{"compound": "trigonal TiMo2SiC4", "space_group": "P3m1", "system": "P3m1 order with 30% unlike pairs", "method": "SevenNet-l3i5 (machine-learned potential)", "average volume per atom [Å³ per atom]": 12.4}
{"compound": "one-dimensional long-period superstructure PdCu3", "space_group": "P4/mmm", "system": "at 1.5 GPa", "method": "PET-OMat-S (machine-learned potential)", "average volume per atom [Å³ per atom]": 12.6, "expt.": "PdCu3 (P4mm) at ambient pressure: volume = 12.61 Å³/atom (diffraction)"}
{"compound": "tetragonal hafnium silicate", "space_group": "I4_1md", "method": "PET-MAD-S 1.6+D3(BJ) (machine-learned potential)", "average volume per atom [Å³ per atom]": 10.1, "expt.": "HfSiO4 (I41/amd): volume = 10.73 Å³/atom (diffraction)"}
{"compound": "FeSO4", "space_group": "Cmcm", "method": "PET-OMat-S (machine-learned potential)", "remark": "doubtful: it relaxed to a cell whose proportions differ from the given one's by over 8%", "average volume per atom [Å³ per atom]": 12.1, "expt.": "FeSO4 (Pnma): volume = 11.81 Å³/atom (293 K, diffraction)"}